[PBEsol] monoclinic Na5ReO6 (sodium rhenium oxide) [C2/m], neutral oxygen monovacancy (site 1 of 2), 36-atom supercell: total spin moment per cell = 2 μ_B
[PBE] ilmenite-type MnNiO3 [R-3], (0001) surface, 9.1 Å film (remark: not the ground state; doubtful): EA = 4.5 eV
[r2SCAN+D3(BJ)] hexagonal TaWS4 (tantalum tungsten sulfide) [P-6m2]: unit-cell edge length a = 3.245 Å, cell parameter along the c axis = 12.29 Å
[r²SCAN] trigonal YScInN3 (yttrium scandium indium nitride) [P3m1], (11-20) surface plane, 6.6 Å slab: ionization potential = 3.9 eV
[PBEsol] zinc-blende AlAs [F-43m], neutral aluminum monovacancy, 32-atom supercell (remark: doubtful: the moment doesn't fit the electron count, so bands are partly filled on this k-mesh): total spin moment per cell = 1.673 μ_B, maximum site-projected spin moment = 0.117 μ_B
[r²SCAN] CeAl3 [Pm-3m], (111) surface, 14.9 Å film: mean distance to the closest neighbouring atom = 2.937 Å, film thickness measured between the outermost atomic centers = 12.62 Å, smallest interatomic separation = 2.768 Å
[LAK] rhombohedral ScBiAl2O6 (scandium bismuth aluminum oxide) [R3], neutral scandium monovacancy, 40-atom supercell, elemental reference states (remark: doubtful: it includes the strain energy of another functional's geometry): energy of formation = 11.2 eV
[PBE] cubic Cu2O (copper oxide) [Pn-3m], (111) surface plane, 9.8 Å slab: EA = 4.4 eV; vs lab value: Cu2O (cuprite, Pn-3m): electron affinity 3.1 eV (300 K, approximate value)
[RPBE] cristobalite-type GeO2 [P41212], fluorine atom occupying an oxygen lattice site, sublattice concentration 1/16: calculated maximum gap around the Fermi energy = 1.945 eV, calculated occupied-unoccupied gap = 0.610 eV; vs lab value: undoped GeO2 (rutile, P42/mnm): band gap 4.6 eV (single crystal, spectroscopic ellipsometry)
[PBE] rhombohedral Ga2In2SbP3 [R3m]: formation energy from the elements = -0.2 eV atom⁻¹
[PBE+D3(BJ)] hexagonal ordered NbS0.5Se1.5 [P-6m2], neutral interstitial hydrogen atom, 36-atom supercell: displacement d_max of the most displaced host atom = 0.048 Å
[LDA] monoclinic Ge5SiAsP5 [Cm], atomically thin sheet, 3L: calculated smallest direct gap = 0.820 eV
[LDA] gamma-InSe, atomically thin sheet, 2L: ionization potential = 5.7 eV
[r2SCAN+rVV10] hexagonal GaS (gallium sulfide) [P-6m2], atomically thin sheet, 2L: EA = 3.8 eV
[r2SCAN+rVV10] trigonal MoSnS2Se2 [P3m1], neutral selenium on the tin site (next to 6 Se), 36-atom supercell: mean density of states in a window of roughly ±0.4 eV centred on EF = 0.174 states/eV per atom
[PBE] Bi2Sb2S3Te3, germanium atom occupying an antimony lattice site (site 1 of 2) in a sheet, sublattice concentration 1/4: unit-cell edge length a = 4.173 Å, unit cell dimension b = 7.233 Å, z_max − z_min of the atomic positions = 7.386 Å, mean dopant–neighbour distance over the 6 closest atoms = 2.966 Å, change in the in-plane area per atom = -0.849 %